DFT results

We ran rVV10 on C₈H₂₀Cu₂I₂N₄S₄ [P1̄] (+0.75% (010) biaxial strain) (remark: doubtful: the cell isn't fully relaxed) and found that its atomic volume is 12.3 Å³/atom. Experimentally, unstrained C8H20Cu2I2N4S4 (P-1) has a volume of 12.75 Å³/atom (296 K, diffraction). We ran r²SCAN on CaAl2S4 [I422] and found that its atomic volume is 22.0 Å³/atom. When m-HfO₂ is calculated with r²SCAN, the atomic volume is 11.4 Å³/atom. Experimentally, it has a volume of 11.53 Å³/atom (diffraction). When CrTa₂Te₆ [C2/m] is calculated with r2SCAN+rVV10, the atomic volume is 27.9 Å³/atom. When ZnPtRhHf [I4̄m2] is calculated with PBEsol, the atomic volume is 15.4 Å³/atom. We ran HSE06 on InBa [P1̄] and found that its atomic volume is 38.7 Å³/atom. We ran r²SCAN on AuLa₃N₃ [P4/mmm] (+0.75% strain applied along the [100] axis) and found that its atomic volume is 18.5 Å³/atom. We ran HSE12s+SOC on Lu2ZnGe2 [Immm] and found that its atomic volume is 20.3 Å³/atom.